First-principles data

According to LDA, the (100) surface of InAlSe2 [P-1] (14.8 Å film) (remark: doubtful: it includes the strain energy of another functional's geometry) has a surface energy of 0.60 J/m2.

Experiment gives KTe (P-62m) a = 9.664, c = 6.478 Å (diffraction). According to r²SCAN, KTe [P-62m] has a lattice constant a of 9.565 Å and a lattice constant c of 6.538 Å.

According to LDA, HfP₂O₆F₂ [P3̄m1] (remark: doubtful: it includes the strain energy of another functional's geometry) has an energy of formation of -3.10 eV/atom.

According to AM05, a neutral Ge monovacancy in MgLaPtGe₂ [I4̄m2] (25-atom supercell, referenced to the pure elements) (remark: doubtful: it includes the strain energy of another functional's geometry) has a defect formation energy of 1.45 eV.

According to r2SCAN+SOC, substitutional W on the Ta site in TaNi₉Sb₂ [P4/mmm] (1 of 4 replaced) has a density of states within about 0.4 eV of the Fermi level of 0.689 states/eV per atom.

At the r²SCAN level, a Pd₂Se₃(010) slab [Pbcn] (6.5 Å thick layer) shows a surface energy of 0.59 J/m2.

According to r²SCAN, Si₈Ge₃C₃Sn₂ [Pm] has a mean distance from C to its nearest neighbour of 1.981 Å and a mean distance from Ge to its nearest neighbour of 2.324 Å.

According to SCAN+rVV10, a neutral Xe interstitial in Sr₄AuZn₃ [Pmm2] (32 atoms/cell) has a density of states within about 0.4 eV of the Fermi level of 0.727 states/eV per atom.

According to rev-vdW-DF2, HfNbInC [P3̄m1] has a density of states within about 0.4 eV of the Fermi level of 0.345 states/eV per atom.

At the HSE level, Ag substituting for Au in K3NaAu2Bi2 [Pm] (12.5% Ag) shows a calculated widest gap near the Fermi level of 1.081 eV and a calculated gap between filled and empty levels of 1.081 eV.

According to HLE16, Cd₂SnSe₄ [I4̄] has a mean electron mass of 0.28 m_e.

At the mBEEF level, Ti₃Pd₃Si₂Ge [P6̄] shows an energy of formation of -0.84 eV/atom.

According to GGA-PBEsol, substitutional S on the O site (next to 2 H and 1 Se) in CaH₄SeO₆ [C2/c] (1 of 12 replaced) has a median energy of the optical transitions of 8.943 eV.

According to GGA-PBEsol, Ga₈AsN₇ [Fm3̄m] has a volume of 10.6 Å³/atom.

At the vdW-DF-cx level, a neutral vanadium monovacancy in HfV₂WO₁₀ [P4] (28 atoms/cell) shows a net spin moment of the cell of 1 μB and a largest spin moment on one atom of 0.222 μB.

At the GGA-PBEsol level, BaSrPd2P2 [P-3m1] shows a density of states within about 0.2 eV of the Fermi level of 0.649 states/eV per atom, a shear modulus (Hill average) of 32.24 GPa, a Young's modulus (Hill average) of 85.20 GPa, an elastic constant C11 of 146.0 GPa, an elastic constant C12 of 89.56 GPa and an elastic constant C13 of 41.47 GPa.